Simulation summary

Task: estimate the DFT-PBEsol result for tetragonal BiIn2Ca [P4/mmm, #123].
Answer: bulk modulus B 41 GPa

Task: estimate the DFT-PBEsol result for monoclinic Al5RhCo2Ir2 [C2/m, #12].
Answer: average volume per atom 12.7 Å3/atom

Task: estimate the GLLB-SC result for monoclinic Sn2SiSe3S [Cc, #9] (remark: doubtful).
Answer: conduction-band effective mass 0.55 mₑ

Q: What does revPBE0 give for tetragonal LaGeTaO6 [P4_2nm, #102]?
A: The calculated band gap Eg is 5.09 eV.

Task: estimate the DFT-r2SCAN result for YCuS2 [C2/m] (on the lattice of YCuSe2).
Answer: transverse elastic wave velocity in the polycrystal 2.764 km s⁻¹ and Debye temperature from elastic constants 318.0 K

Task: estimate the DFT-PBEsol result for wolframite-type TaScO4.
Answer: a 4.804 Å, cell length b 5.679 Å, lattice parameter c 5.104 Å, ρ 6.917 g cm⁻³, average nearest-neighbor distance 1.955 Å and lattice angle β of the conventional cell 91.44 degrees

Q: What does HSE06+D3 give for monoclinic GeH3BCl5NSi [P2_1/m, #11]?
A: The calculated band gap Eg is 6.41 eV.

Task: estimate the PET-OMat-S (machine-learned potential) result for tetragonal Al3Co4Ti [I4/mmm, #139].
Answer: softest optical mode frequency at q = 0 (negative if unstable) 191.9 cm⁻¹

Task: estimate the DFT-r2SCAN result for rhombohedral AlNiLa2O6 [R-3, #148].
Answer: E_form -3.00 eV per atom

Task: estimate the SevenNet-l3i5 (machine-learned potential) result for cubic Rb3SbBr6 [Fm-3m, #225] (at 3 GPa).
Answer: average volume per atom 38.1 Å3/atom

Measurements on unstrained PuSb (Fm-3m) find a saturation moment per atom of 0.335 μB (magnetization along the easy [100] axis).
Q: What does DFT-PBEsol give for rocksalt PuSb (+0.75% biaxial strain in the (001) plane)?
A: The magnetic moment per atom is 2.50 Bohr magnetons per atom.

Task: estimate the DFT-HSE06 result for monoclinic Cd2Ag4SiGeS8 [Pm, #6] (-1% biaxial strain in the (001) plane).
Answer: calculated smallest direct gap 2.076 eV, E_strain 1.206 meV/atom and mean in-plane stress σ∥ (positive = tensile) -0.783 GPa

Q: What does PET-OMat-S+D3(BJ) (machine-learned potential) give for rhombohedral Sn2Os3Nb2 [R3m, #160] (-2% uniaxial strain along [0001])?
A: The average volume per atom is 17.6 Å3/atom.

Q: What does DFT-HSE06 give for trigonal NbAlHfN3 [P3m1, #156]?
A: The calculated band gap Eg is 0.00 eV.

Task: estimate the OFR2 result for HgInGa4Se8 [P-42m] (-0.5% biaxial strain in the (001) plane).
Answer: DOS within ~0.4 eV of EF 0.291 states/eV per atom

Q: What does r2SCAN+rVV10 give for monoclinic SnGeSe2 [P2_1/c, #14]?
A: The average volume per atom is 25.5 Å3/atom.

Q: What does DFT-r2SCAN give for hexagonal CuNiSrSi [P6_3mc, #186]?
A: The DOS within ~0.2 eV of EF is 0.407 states/eV per atom.

Task: estimate the DFT (LDA) result for orthorhombic CaS2 [Pna2_1, #33].
Answer: calculated smallest direct gap 1.973 eV

Q: What does rev-vdW-DF2 give for trigonal MoZrS2Te2 [P3m1, #156]?
A: The DOS within ~0.2 eV of EF is 0.486 states/eV per atom.

Q: What does DFT-PBEsol give for tetragonal Al3MgEu [I-4m2, #119]?
A: The DOS within ~0.2 eV of EF is 0.915 states/eV per atom, the spin polarization around the Fermi energy is 71.23 %, the polycrystalline shear modulus in the Voigt-Reuss-Hill approximation is 39.37 GPa, the Hill-averaged Young's modulus is 95.53 GPa, the stiffness matrix element C11 is 88.09 GPa and the stiffness matrix element C12 is 37.73 GPa.

Task: estimate the r2SCAN+rVV10+SOC result for triclinic C6H6N2O2Te [P-1, #2].
Answer: calculated band gap Eg 2.33 eV

Q: What does SevenNet-l3i5 (machine-learned potential) give for rhombohedral Ti2ScLiO6 [R3, #146] (remark: without LO-TO splitting)?
A: The highest phonon wavenumber at q = 0 (without LO–TO splitting) is 765 cm⁻¹.

Task: estimate the DFT-r2SCAN result for monoclinic Sn6AgAu2 [C2/m, #12].
Answer: DOS within ~0.2 eV of EF 0.399 states/eV per atom

Q: What does DFT-PBEsol give for tetragonal MoCs2OBr5 [I4mm, #107]?
A: The magnetic moment per atom is 0.11 Bohr magnetons per atom.